DFT results

formula  symmetry  case  method  remark  highest-frequency Γ mode without LO–TO splitting [cm^-1]  experimental value
As1 Ga2 P1  P-4m2  +0.5% biaxial strain in the (100) plane  DFT (PBEsol)  without LO-TO splitting  355  -
cassiterite (tin dioxide)  -  -0.75% uniaxial strain along [100]  SevenNet-l3i5 (machine-learned potential)  without LO-TO splitting  726  unstrained SnO2 (rutile, P42/mnm): highest zone-centre phonon = 779.5 cm⁻¹ (powder, 80 K, Raman spectroscopy)
S2 Sb2 Te1  I4/mmm  at 8 GPa  DFT (PBEsol)  without LO-TO splitting  334  -
Ir-Co-Ni compound IrCo2Ni  P-6m2  -  PET-OMat-S (machine-learned potential)  without LO-TO splitting  275  -
Ge5 Si1  I-4m2  at 4.5 GPa  PET-OMAD-S (machine-learned potential)  without LO-TO splitting  407  -
calcium orthostannate (Ca2SnO4)  Pbam  -1% uniaxial strain along [001]  PET-MAD-S 1.6+D3(BJ) (machine-learned potential)  without LO-TO splitting  613  -
Pb2SnHfO6 (lead tin hafnium oxide)  R3m  -  SevenNet-l3i5 (machine-learned potential)  without LO-TO splitting  749  -
thallium fluoride (TlF)  Fm-3m  -  PET-OMAD-S (machine-learned potential)  without LO-TO splitting  61  -